Computed values

With HSE06 hybrid DFT, we obtain for Cu₂Sc₄AsPSe₄ in C222, No. 21 a computed band gap Eg of 1.45 eV.
Calculations on La₂Ag₃Al in Fmmm, No. 69 (+6.75% shear strain between [001] and [010]) with vdW-DF-cx yield a computed band gap Eg of 0.00 eV.
Calculations on Sn₂As₂Te₅ in P3̄m1, No. 164 (-1.5% biaxial strain in the (0001) plane, other dimensions held) with TASK yield a computed band gap Eg of 0.20 eV.
With HISS, we obtain for Au3Ag7 in C2/m a computed band gap Eg of 0.00 eV.
Calculations on ZrVSi₂O₇ in C2, No. 5 (spins alternating (110) planes) with RS-DDH yield a computed band gap Eg of 3.46 eV.
With PBE0, we obtain for PbSnHgSe₃ in P2₁/m, No. 11 a computed band gap Eg of 1.64 eV.
Calculations on Heusler NbCo₂Al with DFT-LDA yield a computed band gap Eg of 0.00 eV.
With DFT (PBEsol), we obtain for Cu4GaGe3 in R3 a computed band gap Eg of 0.00 eV.
With r2SCAN meta-GGA, we obtain for Cd₅SSeTe₃ in R3m, No. 160 (R3m order with 29% unlike pairs) a computed band gap Eg of 0.58 eV.
With HSE06@PBE, we obtain for Ga2TeSe in P63mc a computed band gap Eg of 1.07 eV. As measured, GaTe0.5Se0.5 (alloy, monoclinic, C2/m) has a band gap of 1.8 eV (nanostructure, photoluminescence).
With LC-ωPBE, we obtain for C₇H₉NO₆S in P1̄, No. 2 (at 1.5 GPa) a computed band gap Eg of 9.12 eV.
Calculations on ZrZn₂ in Fd3̄m, No. 227 (on the lattice of ZrCo2) with mBEEF yield a computed band gap Eg of 0.00 eV. Experimentally, unstrained ZrZn2 (phase not stated) has a band gap of 0 eV (a metal, no gap).
Calculations on spinel ZnGa2O4 in Fd-3m (+1.6% uniaxial strain along [001], other dimensions held) with HSE06 hybrid DFT yield a computed band gap Eg of 4.20 eV.
Calculations on IrGe in P6₃mc, No. 186 with HSE06 hybrid DFT yield a computed band gap Eg of 0.00 eV. When IrGe (phase not stated) is measured, the band gap is 0 eV (a metal, no gap).
Calculations on Co2Ge in Pnma (no spin) with DFT (PBEsol) yield a computed band gap Eg of 0.00 eV. Experiment gives Co2Ge (hexagonal, P63/mmc) a band gap of 0 eV (metallic, no gap).
With PBE0, we obtain for Cd₄MgHgBe₂Te₈ in Imm2, No. 44 (+3.6% shear strain between [001] and [010]) a computed band gap Eg of 2.32 eV.